Computed values

CuZn3 (space group R-3m); r2SCAN meta-GGA; V/N 13 Å³/atom
silver orthoborate-I; DFT (PBE); heat of formation -0.8 eV per atom
UReOs (space group Cmcm); r2SCAN meta-GGA; maximum magnetic moment on an individual atom 1.83 Bohr magnetons; saturation magnetic polarisation Js 0.40 T; abs((N_↑ − N_↓)/(N_↑ + N_↓)) at EF 39 %; energy of the lowest non-ferromagnetic order relative to the ferromagnetic state 18.1 meV per magnetic atom
Ca2CdN2 (space group I4/mmm); r2SCAN meta-GGA; V/N 17 Å³/atom
Na2CuCdF7 (space group Imma); r2SCAN meta-GGA; V/N 13 Å³/atom
BaCuO2 (space group Cmcm); constrained RPA (on PBEsol's bands without spin); constrained-RPA on-site interaction U for the frontier d manifold 2.7 eV; cRPA U/W ratio of the frontier d bands 2.91; ratio (cost of electron transfer between two ions)/(orbital broadening by hopping) 3.95
BaNi2(AsO4)2 (space group R-3); DFT (PBE); calculated smallest valence-to-conduction band separation at the same k-point 1.62 eV
LiSrC2N (space group P1); r2SCAN meta-GGA; crystallographic density Dx 3.03 g/cm3; formation energy with respect to competing phases 3 meV/atom; atomization energy per atom 5.14 eV per atom
CsCr5Te4Se4 (space group C2/m); r2SCAN meta-GGA; maximum magnetic moment on an individual atom 3.04 Bohr magnetons; saturation magnetic polarisation Js 0.49 T; abs((N_↑ − N_↓)/(N_↑ + N_↓)) at EF 99 %; energy of the lowest non-ferromagnetic order relative to the ferromagnetic state 12 meV per magnetic atom
CrCl3 (chromium(III) chloride) (space group C2/m); r²SCAN+U+rVV10 (remark: the magnetic order is undecided); maximum magnetic moment on an individual atom 2.74 Bohr magnetons; saturation magnetic polarisation Js 0.39 T; energy of the lowest non-ferromagnetic order relative to the ferromagnetic state 0.0 meV per magnetic atom [measured: CrCl3 (R-3): ordered moment = 2.86 μB (single crystal, for Cr, 5.5 K, single-crystal neutron diffraction); CrCl3 (phase not stated): saturation magnetisation = 0.387 T]
UPS (space group P4/nmm); r2SCAN meta-GGA (remark: the magnetic order is undecided); magnetic moment per atom 0.9 μ_B/atom [measured: saturation moment per atom = 0.3433 μB (single crystal, 20 K, vibrating-sample magnetometry)]
Sr2SnTe3 (space group I4/mmm); r²SCAN+rVV10; magnetic moment per atom 0.0 μ_B/atom
MnReF6 (space group R-3); r²SCAN with spin-orbit coupling, self-consistent; magnetic anisotropy energy density K calculated self-consistently with r²SCAN -5.65 MJ/m³; MAE per magnetic atom (r2SCAN, self-consistent) -1.958 meV
CoAlH6 (space group R-3); r2SCAN meta-GGA; crystallographic density Dx 2.79 g/cm3; formation energy with respect to competing phases 201 meV/atom; atomization energy per atom 2.72 eV per atom
Sb2O3 (antimony trioxide) (space group I2_13); DFT (PBE); crystallographic density Dx 2.34 g/cm3; formation energy with respect to competing phases 73 meV/atom; atomization energy per atom 4.16 eV per atom [measured: Sb2O3 (phase not stated): cohesive energy = 4.14 eV per atom (heats of formation); Sb2O3 (valentinite, Pccn): density = 5.79 g/cm³]
NaFeSiF7 (space group Imma), element: Na; r2SCAN meta-GGA; energy above hull (E_hull) of the Na-free host framework 65 meV/atom